DFT-PBE run on Fe4SnSi3 [No. 146] finished: total magnetic moment per atom = 0.51 μB/atom
r²SCAN+D3(BJ)-ATM run on La4N2O3 [Pnnm] finished: calculated E_g^dir = 2.642 eV
DFT (LDA) run on InGa2N2Bi [No. 156] finished: density of states within about 0.2 eV of the Fermi energy = 0.203 states/eV per atom
DFT-PBEsol run on MgHfTiO5 [No. 38], -1.2% axial strain in the [001] direction finished: maximum distance from Hf to its first-shell neighbors = 2.202 Å, mean strain normal to the load axis = 0.374 %
DFT-r2SCAN run on CaCu5-type GdCo5 (remark: doubtful: it includes the strain energy of another functional's geometry) finished: formation energy = -0.03 eV per atom
GLLB-SC run on T2-MgAl2C2 [P-3m1] finished: direction-averaged hole mass m_h (harmonic mean) = 0.652 m0
DFT-PBE run on Ba2SrTi3O9 [No. 156], +2% axial strain in the [1-100] direction finished: cell volume per atom = 13.2 A^3/atom
PET-OMat-S (machine-learned potential) run on CuCoNi [No. 107] finished: cell volume per atom = 11.1 A^3/atom
rigid-ion Morse (force field) run on MnTiO3-II, -1.5% biaxial strain parallel to (0001) finished: cell volume per atom = 10.6 A^3/atom; vs measured: unstrained MnTiO3 (R-3): volume 10.89 Å³/atom (diffraction)
DFT-r2SCAN run on Mg4SSe3 [P3m1] finished: formation energy = -1.51 eV per atom
DFT-r2SCAN run on TiNbAl6 [No. 12] finished: density of states within about 0.2 eV of the Fermi energy = 0.301 states/eV per atom
DFT-r2SCAN run on BiRuO3 [No. 161], -1.5% biaxial strain parallel to (0001) finished: cell volume per atom = 12.2 A^3/atom
DFT-PBEsol run on LiBiCr4O8 [I-4m2], +3.6% uniaxial strain along [100], other dimensions held finished: maximum spin magnetic moment on a single atom = 2.721 μ_B, ΔE vs. the undeformed cell = 8.313 meV/atom, uniaxial stress σ (positive in tension) = 7.029 GPa
SCAN run on Li2TaSbO6 [No. 83] finished: calculated E_g^dir = 2.881 eV
GW (G0W0 from PBE) run on HfSSe [No. 156], shear strain of +4.5% between the [1-100] and [0001] directions finished: calculated E_g^dir = 2.291 eV
DFT-PBE run on Sr3Te2O9 [No. 167] (remark: doubtful: it includes the strain energy of another functional's geometry) finished: formation energy = -1.67 eV per atom